Formula	Space group	Case	observed	Method	Remark	Result
KBiSe2	R3m	at 1.5 GPa	-	DFT-r2SCAN	-	a 4.205 Å; lattice constant c 23.21 Å; density 5.689 g/cm³; avg. NN distance r_NN 3.023 Å; shortest center-to-vertex distance in the Se coordination polyhedron 2.946 Å; largest Se–ligand distance in the first coordination shell 3.300 Å
CrAu3	Pm-3m	-	-	DFT-r2SCAN	-	a 4.089 Å; density 15.61 g/cm³; avg. NN distance r_NN 2.891 Å; mean separation ⟨d⟩ between gold and its 12 closest neighbors 2.891 Å
Bi2O2Se	I4/mmm	P = 10 GPa	Bi2O2Se (tetragonal layered, I4/mmm) at ambient pressure: a = 3.88, c = 12.16 Å	DFT-PBEsol	-	a 3.781 Å; lattice constant c 11.63 Å; density 10.57 g/cm³; avg. NN distance r_NN 2.447 Å; shortest center-to-vertex distance in the O coordination polyhedron 2.273 Å; largest O–ligand distance in the first coordination shell 2.273 Å
MgZn3Se2Te2	P3m1	ε_biax = -1.2% in the (0001) plane	-	DFT-HSE06	-	a 4.175 Å; lattice constant c 14.11 Å; density 4.939 g/cm³; avg. NN distance r_NN 2.545 Å; shortest center-to-vertex distance in the Te coordination polyhedron 2.615 Å; largest Te–ligand distance in the first coordination shell 2.790 Å
CaRh3GaGe	P-6m2	-	-	DFT-r2SCAN	-	a 5.660 Å; lattice constant c 3.696 Å; density 7.953 g/cm³; avg. NN distance r_NN 2.597 Å; mean separation ⟨d⟩ between gallium and its 6 closest neighbors 2.474 Å
CaMgSn	P63mc	-	-	DFT-PBEsol	-	a 4.888 Å; lattice constant c 7.516 Å; density 3.910 g/cm³; avg. NN distance r_NN 2.999 Å
LaRhSi3	I4mm	-	a = 4.269, c = 9.829 Å (BaNiSn3 type, powder x-ray diffraction)	DFT-r2SCAN	-	a 4.273 Å; lattice constant c 9.861 Å; density 6.015 g/cm³; avg. NN distance r_NN 2.539 Å
LiLa2RuO6	C2/m	-	-	DFT-HSE06	not the ground state	a 9.630 Å; cell parameter along the b axis 5.483 Å; lattice constant c 5.593 Å; density 6.635 g/cm³; avg. NN distance r_NN 2.031 Å; conventional unit-cell parameter β 125.2 °
InAlN2	R-3m	at 12 GPa	-	DFT-r2SCAN	-	a 3.026 Å; lattice constant c 15.05 Å; density 7.087 g/cm³; avg. NN distance r_NN 2.106 Å; shortest center-to-vertex distance in the Al coordination polyhedron 2.056 Å; largest Al–ligand distance in the first coordination shell 2.056 Å
1T-NbS2	P-3m1	-	NbS2 (P-3m1): a = 3.42, c = 5.938 Å (film, 293 K, synchrotron powder XRD); NbS2 (rhombohedral, R3m): density = 4.4 g/cm³ (298 K)	r2SCAN+D3(BJ)	-	a 3.370 Å; lattice constant c 5.881 Å; density 4.507 g/cm³; avg. NN distance r_NN 2.473 Å; mean separation ⟨d⟩ between niobium and its 6 closest neighbors 2.473 Å
delafossite AgInO2	R-3m	-2.4% uniaxial strain along [1-100]	unstrained AgInO2 (3-layer polytype, R-3m): a = 3.276, c = 18.875 Å (powder X-ray diffraction)	DFT-HSE06	-	a 3.244 Å; lattice constant c 18.97 Å; density 7.226 g/cm³; avg. NN distance r_NN 2.102 Å; shortest center-to-vertex distance in the In coordination polyhedron 2.155 Å; largest In–ligand distance in the first coordination shell 2.183 Å
AlB2P2As	I-4m2	-	-	DFT-r2SCAN	-	a 3.451 Å; lattice constant c 15.21 Å; density 3.400 g/cm³; avg. NN distance r_NN 2.090 Å; shortest center-to-vertex distance in the Al coordination polyhedron 2.305 Å; largest Al–ligand distance in the first coordination shell 2.305 Å